MoReP2Br2 (space group P-6m2) / PBE+D3(BJ) / cell length a: 3.204 Å / lattice constant c: 12.08 Å / volumetric mass density: 7.790 g/cc / average nearest-neighbor distance ⟨d<sub>NN</sub>⟩: 2.516 Å
matlockite-type BaFCl (space group P4/nmm) / PBE / cell length a: 4.427 Å / lattice constant c: 7.320 Å / volumetric mass density: 4.440 g/cc / average nearest-neighbor distance ⟨d<sub>NN</sub>⟩: 2.861 Å / shortest Ba nearest-neighbour distance: 2.672 Å / longest Ba–X distance (X = first-shell neighbor): 2.672 Å; vs expt.: a = 4.394 Å, density 4.51 g/cm³ (tetragonal, 291 K)
MgInAlO<sub>4</sub> (space group R3m), uniaxial strain ∥ [0001]: -2.4% / PBEsol / cell length a: 3.310 Å / lattice constant c: 24.57 Å / volumetric mass density: 4.919 g/cc / average nearest-neighbor distance ⟨d<sub>NN</sub>⟩: 1.930 Å / shortest O nearest-neighbour distance: 1.829 Å / longest O–X distance (X = first-shell neighbor): 2.171 Å
SmS (space group Fm-3m) / PBEsol / cell length a: 5.688 Å / volumetric mass density: 6.584 g/cc / average nearest-neighbor distance ⟨d<sub>NN</sub>⟩: 2.844 Å; vs expt.: a = 5.97 Å, density 5.69 g/cm³